## orthorhombic BiCu2SbS4 [Pmn21, orthorhombic]
r2SCAN+rVV10 results
volume: 21.0 A^3/atom

## tetragonal NaNi2Ge2 [I-42m, tetragonal]
DFT-r2SCAN results
volume: 17.8 A^3/atom

## Cs4TlPb2SbF12 [R-3]
DFT-HSE06 results
volume: 23.0 A^3/atom

## NaSiB3 [R-3m]
r2SCAN+rVV10 results
volume: 11.7 A^3/atom

## rhombohedral MgNiTi3O8 [R-3m, rhombohedral]
r2SCAN+U results
volume: 11.4 A^3/atom

## tetragonal ThSiS4 [I-42d, tetragonal]
DFT-r2SCAN results
volume: 24.0 A^3/atom

## rhombohedral tellurium [R-3m, rhombohedral]
r2SCAN+rVV10 results
volume: 31.8 A^3/atom
experiment: Te (P3121): volume = 33.99 Å³/atom (diffraction)

## tetragonal Hf12N13 [I4/m, tetragonal]
DFT-r2SCAN results
volume: 11.9 A^3/atom

## half-Heusler YAuSn
DFT-r2SCAN results
volume: 25.0 A^3/atom
experiment: YAuSn (P63mc): volume = 22.87 Å³/atom (diffraction)

## monoclinic K23Tl(CN2)12 [Cm, monoclinic]
DFT-r2SCAN results
volume: 18.0 A^3/atom

## hexagonal Laves phase MgCo2
DFT-r2SCAN results
volume: 13.2 A^3/atom

## tetragonal La4MgBi2 [I-42d, tetragonal]
DFT-r2SCAN results
volume: 34.9 A^3/atom

## rhombohedral CsCuTe [R-3, rhombohedral]
DFT-r2SCAN results
volume: 37.7 A^3/atom

## W2Tc2O13 [C2]
r2SCAN+U+rVV10 results
volume: 14.6 A^3/atom

## triclinic LiZn5V5O17(SO4) [P1, triclinic]
r2SCANh results
volume: 11.8 A^3/atom

## triclinic LaLuB2O6 [P-1, triclinic]
DFT-r2SCAN results
volume: 11.5 A^3/atom

## orthorhombic Ti4CuGa7Al4 [Immm, orthorhombic]
DFT-r2SCAN results
volume: 15.0 A^3/atom

## NbAu7 [Fm-3m]
DFT-r2SCAN results
volume: 17.8 A^3/atom

## YAuO2 [R-3m]
DFT-r2SCAN results
volume: 16.5 A^3/atom

## rhombohedral RbHfAsS [R3m, rhombohedral]
DFT-r2SCAN results
volume: 25.7 A^3/atom

## rhombohedral Mn2Fe6AuN9 [R-3m, rhombohedral]
DFT-r2SCAN results
volume: 10.8 A^3/atom

## TiNb7N12 [Pmm2]
DFT-r2SCAN results
volume: 10.2 A^3/atom

## monoclinic Mn8Sb15AsO33 [Pm, monoclinic]
r2SCAN+U results
volume: 16.2 A^3/atom

## rhombohedral Sc8Hf2N9 [R-3m, rhombohedral]
DFT-r2SCAN results
volume: 12.0 A^3/atom

## rock-salt zinc monosulfide [Fm-3m, cubic]
DFT-r2SCAN results
volume: 16.2 A^3/atom
experiment: ZnS (P63mc): volume = 19.81 Å³/atom (diffraction)

## rhombohedral Cu2Te3I2 [R-3m, rhombohedral]
r2SCAN+rVV10 results
volume: 30.8 A^3/atom

## hexagonal yttrium metaborate [P63/mmc, hexagonal]
DFT-r2SCAN results
volume: 15.7 A^3/atom

## monoclinic Cs3Li2SiAs3 [C2/m, monoclinic]
optB86b-vdW results
volume: 28.4 A^3/atom

## orthorhombic Y5Ni6 [Cmmm, orthorhombic]
DFT-r2SCAN results
volume: 19.3 A^3/atom

## trigonal Ta2CSeS [P321, trigonal]
r2SCAN+rVV10 results
volume: 17.0 A^3/atom

## cubic YPd3S4 [Pm-3n, cubic]
DFT-r2SCAN results
volume: 18.6 A^3/atom

## rhombohedral trizinc divanadate [R-3m, rhombohedral]
DFT-r2SCAN results
volume: 11.0 A^3/atom